DFT results

Ga₉Ge₂SiBiAs₅ in Cm / DFT (r2SCAN) / mean atomic volume: 23.6 A^3/atom
Ca₂Sb in I4/mmm / r²SCAN+rVV10 / mean atomic volume: 31.2 A^3/atom; vs experiment: Ca2Sb (I4mm): volume 30.04 Å³/atom (diffraction)
PtTlPb in F4̄3m / r²SCAN+rVV10 / mean atomic volume: 24.6 A^3/atom
Ti₂SnO₆ in Pbcn / hybrid DFT (HSE06) / mean atomic volume: 10.7 A^3/atom
SrGa2Br6 in R3 / vdW-DF-cx / mean atomic volume: 34.5 A^3/atom
Rb₆Cu₃MnTa₂Se₄S₈ in Fddd / DFT (r2SCAN) / mean atomic volume: 29.1 A^3/atom
Ni6Pt10B in I4/mmm / DFT (r2SCAN) / mean atomic volume: 13.7 A^3/atom
BaAg₃ZnTa₃O₁₂ in R3̄ / DFT (r2SCAN) / mean atomic volume: 12.2 A^3/atom
Ga₂GeTe in P4̄m2 / r²SCAN+rVV10 / mean atomic volume: 26.1 A^3/atom
Ba8La6H32Se in R-3 / r²SCAN+rVV10 / mean atomic volume: 15.9 A^3/atom
Zn₁₃CrO₁₄ in P1 / DFT (PBEsol) / mean atomic volume: 11.8 A^3/atom
KMoS₂ in P2/m / DFT (r2SCAN) / mean atomic volume: 31.6 A^3/atom
wurtzite NiO / DFT (r2SCAN) / mean atomic volume: 10.8 A^3/atom; vs experiment: NiO (Fm-3m): volume 9.08 Å³/atom (diffraction)
ScO(OH) in R3m, no spin / r²SCAN+rVV10 / mean atomic volume: 10.4 A^3/atom
Ag₄SCl₂ in Fd3̄m / r²SCAN+rVV10 / mean atomic volume: 23.1 A^3/atom
AgHfF7 in P21 / r²SCAN+rVV10 / mean atomic volume: 12.8 A^3/atom
Pt3CuAu5 in P31m / DFT (r2SCAN) / mean atomic volume: 16.1 A^3/atom
Mg₁₁RuW₁₂O₄₈ in P2 / r²SCANh / mean atomic volume: 10.9 A^3/atom
Hg₃As₄O₁₂I₂ in C2/c / r²SCAN+rVV10 / mean atomic volume: 16.4 A^3/atom
Bi₄Ti₃O₁₂ in I4̄3d / DFT (r2SCAN) / mean atomic volume: 16.5 A^3/atom; vs experiment: Bi4Ti3O12 (Fmmm): volume 12.97 Å³/atom (diffraction)
Pb8Tb18I18Cl in P-3m1 / r²SCAN+rVV10 / mean atomic volume: 34.9 A^3/atom
IrCu in P4/nmm / DFT (r2SCAN) / mean atomic volume: 12.9 A^3/atom
Li₂MgGa₄Se₈ in P4̄ / r²SCAN+rVV10 / mean atomic volume: 24.2 A^3/atom
Ti₄SiB₆ in P6̄m2 / DFT (r2SCAN) / mean atomic volume: 9.8 A^3/atom
CsSm2CuSe4 in Cmcm / r²SCAN+rVV10 / mean atomic volume: 28.0 A^3/atom; vs experiment: volume 27.88 Å³/atom (diffraction)
1T-TiTe2 in P-3m1 / r²SCAN+rVV10 / mean atomic volume: 27.3 A^3/atom; vs experiment: volume 26.76 Å³/atom (diffraction)
TaMoC₂ in P6₃/mmc / DFT (r2SCAN) / mean atomic volume: 11.0 A^3/atom
ordered Sn₀.₁Ge₀.₇Si₀.₂ in P2₁ / DFT (r2SCAN) / mean atomic volume: 23.2 A^3/atom
CsSc₁₂In₁₁Ta₄Se₃₆ in C2/m / r²SCAN+rVV10 / mean atomic volume: 28.9 A^3/atom
Ni12In2AlTe2 in I4mm / DFT (r2SCAN) / mean atomic volume: 13.5 A^3/atom
GdSn₃V₇WO₂₈ in P1 / DFT (r2SCAN) / mean atomic volume: 17.7 A^3/atom
YCuO₂ in I4/mmm / r²SCAN+U / mean atomic volume: 15.9 A^3/atom